NiNbZr2Si4 (Pm) by PET-OMat-S (machine-learned potential) → Voigt–Reuss–Hill shear modulus 66.11 GPa, E_Hill 172.1 GPa, largest normal-mode wavenumber at the simulation cell's Brillouin-zone center 418.9 cm-1, Poisson's ratio (Hill) 0.302, isotropic aggregate VP 6.314 km s⁻¹, isotropic aggregate VS 3.364 km s⁻¹
GaBIn2P4 (P-4m2), (1,1) superlattice by MS2 → calculated band gap 0.9 eV
Pd2SiGe (Pmc21), 3 + 3 superlattice by DFT-PBE → calculated band gap 0.0 eV
SnPbSi2Ge4 (P3m1), 2 + 2 superlattice by DFT-PBEsol → calculated band gap 0.0 eV
ordered GaP0.75As0.25 (Amm2) by DFT-PBE → formation energy from the elements -0.4 eV per atom
ordered Mo0.5W0.5O3 (P4mm), (1,1) superlattice by DFT (LDA) (remark: doubtful: it includes the strain energy of another functional's geometry) → formation energy from the elements -2.4 eV per atom
B2 AuMg by DFT-PBEsol → atomic volume 17 Å³ per atom; vs experiment: volume 17.31 Å³/atom (diffraction)
MoTe2, sheet by rev-vdW-DF2 → ionization energy 5.1 eV
ordered Cd0.25Mg0.75S (Cm) by DFT-PBEsol → reciprocal of the direction-averaged inverse hole effective mass 0.609 mₑ
Bi2Se2Te, sheet, two layers, turned 180°, Se over Se by HSE06@PBE → ionization energy 6.0 eV
strontium selenite (P2_1/m) by DFT-PBEsol (remark: doubtful) → conduction-band effective mass 1.21 mₑ
SnGeO4 (P-421m), 2 + 2 superlattice by PET-OMat-S (machine-learned potential) → atomic volume 11 Å³ per atom
SnS2, sheet, two layers, turned 180°, S over S by PBE+D3(BJ) → interlayer binding energy Eb of the two sheets 0.186 J/m2
Ga3PAs2 (I-4m2) by DFT-PBE → reciprocal of the direction-averaged inverse hole effective mass 0.092 mₑ
GaInPAs (Pmm2), (3,3) superlattice by r2SCAN+rVV10 → atomic volume 24 Å³ per atom
Ga2InAlSb4 (P-4m2), (2,2) superlattice by PET-OMat-S (machine-learned potential) → formation energy from the elements -0.1 eV per atom
NbSbTe8 (P422), 1 + 1 superlattice by DFT-PBE → density ρ 5.885 g/cm3, mean nearest-neighbour (NN) spacing 2.945 Å, unit-cell parameter a 6.678 Å, cell parameter along the c axis 7.816 Å, average distance between Nb and its 8 nearest neighbours 2.918 Å, average distance between Sb and its 8 nearest neighbours 3.195 Å
Fe2PtNi (P4/mmm), (3,3) superlattice by RPBE (remark: doubtful: it includes the strain energy of another functional's geometry) → formation energy from the elements -0.1 eV per atom
ordered Si0.5Ge0.5C3 (P-4m2), (1,1) superlattice by PET-MAD-S 1.6 (machine-learned potential) → C44 292.0 GPa, Poisson's ratio (Hill) 0.158, empirically predicted hardness HV 37.95 GPa, isotropic aggregate VP 11.94 km s⁻¹, isotropic aggregate VS 7.608 km s⁻¹, ΘD (elastic) 1232 K
Al2In2SbAsP2 (Pmm2), (1,1) superlattice by DFT (LDA) → calculated band gap 0.4 eV
Mg4S2TeSe (R3m), (2,2) superlattice by DFT-PBEsol → reciprocal of the direction-averaged inverse hole effective mass 0.461 mₑ
HfSTe, atomically thin sheet, parallel-stacked bilayer, Te on top of Hf by DFT-PBEsol (remark: doubtful) → work function φ 5.0 eV
Ni2BC (Pbcm), (2,2) superlattice by DFT-PBE (remark: doubtful: it includes the strain energy of another functional's geometry) → formation energy from the elements 0.2 eV per atom
ordered InSe0.5S0.5, atomically thin sheet, double layer, interlayer rotation 180°, Se at the S top site by hybrid DFT (HSE06) (remark: doubtful) → ionization energy 6.7 eV
Ni2PdCoGe2Si2 (Pm), (1,1) superlattice by DFT (r2SCAN) → N(E) within ~0.4 eV of EF 0.290 states/eV per atom
GaIn2As3 (I-4m2) by DFT-PBE → formation energy from the elements -0.3 eV per atom
Pt2SrBaAsP (P3m1), (1,1) superlattice by DFT-PBEsol → density ρ 8.491 g/cm3, mean nearest-neighbour (NN) spacing 2.713 Å, unit-cell parameter a 4.190 Å, cell parameter along the c axis 9.273 Å, average distance between As and its 3 nearest neighbours 2.420 Å, average distance between P and its 3 nearest neighbours 2.419 Å
GaAlNb4C2 (P-6m2), (1,1) superlattice by PET-OMat-S (machine-learned potential) → compression modulus 167 GPa
ordered In0.5Ga0.5Te, atomically thin sheet, bilayer, parallel stacking, Te above a hollow site by PBE+D3(BJ) (remark: doubtful) → ionization energy 4.8 eV
Au2CuPdIn3Sn (Pmm2), 1 + 1 superlattice by r2SCAN+SOC (remark: doubtful: it includes the strain energy of another functional's geometry) → formation energy from the elements -0.2 eV per atom
NbSe2, sheet, two layers, turned 180°, Se over Nb by DFT (LDA) → N(E) within ~0.2 eV of EF 0.879 states/eV per atom, interlayer binding energy Eb of the two sheets 0.270 J/m2
ordered Al0.5Ga0.5N (P-6m2), (3,3) superlattice by DFT-PBE → density ρ 4.772 g/cm3, mean nearest-neighbour (NN) spacing 1.914 Å, unit-cell parameter a 3.316 Å, cell parameter along the c axis 13.68 Å, average distance between Al and its 5 nearest neighbours 2.006 Å, average distance between Ga and its 5 nearest neighbours 2.115 Å